DFT results

PBE+D3(BJ) predicts that HfZrSn2S6Se2 (space group P3m1) (superlattice, 2/2 stacking) has an average volume per atom of 23.0 Å^3/atom.
PET-MAD-S 1.6 (machine-learned potential) gives Cd2SiGeN4 (space group P3m1) (2 + 2 superlattice) an average volume per atom of 12.8 Å^3/atom.
PET-MAD-S 1.6 (machine-learned potential) predicts that Li4BaNaSi2 (space group P2_1/m) (superlattice, 2/2 stacking) (remark: doubtful: it relaxed to a cell whose proportions differ from the given one's by over 8%) has an average volume per atom of 22.5 Å^3/atom.
PET-MAD-S 1.6+D3(BJ) (machine-learned potential) predicts that Cs2MgCdBr6 (space group P-6m2) (2 + 2 superlattice) has an average volume per atom of 32.9 Å^3/atom.
PBEsol gives GaN (space group P63/mmc) (remark: doubtful: it relaxed to a cell whose proportions differ from the given one's by over 8%) an average volume per atom of 11.4 Å^3/atom. In experiments on GaN (P63mc), the volume is 11.52 Å³/atom (diffraction).
PBE predicts that YNbO4 (space group I-4m2) has an average volume per atom of 14.9 Å^3/atom. Measurements on YNbO4 (C2/c) find a volume of 12.22 Å³/atom (diffraction).
PET-OMat-S+D3(BJ) (machine-learned potential) gives rhombohedral LiNbO3 (space group R3c) an average volume per atom of 10.7 Å^3/atom. As measured, LiNbO3 (R3c) has a volume of 10.62 Å³/atom (293 K, diffraction).
LDA predicts that Mg4SSeTe2 (space group P4mm) has an average volume per atom of 22.3 Å^3/atom.
r2SCAN gives TaVCN (space group P3m1) an average volume per atom of 10.1 Å^3/atom.
MACE-MPA-0 (machine-learned potential) gives In (space group P6_3/mmc) an average volume per atom of 27.3 Å^3/atom. In experiments on In (I4/mmm), the volume is 26.02 Å³/atom (diffraction).
PET-OMat-S (machine-learned potential) gives SrFeO2 (space group P4/mmm) an average volume per atom of 14.3 Å^3/atom. As measured, SrFeO2 (P4/mmm) has a volume of 13.84 Å³/atom (diffraction).
r2SCAN predicts that Cs2AgAuO2 (space group Amm2) (superlattice, 2/2 stacking) has an average volume per atom of 30.3 Å^3/atom.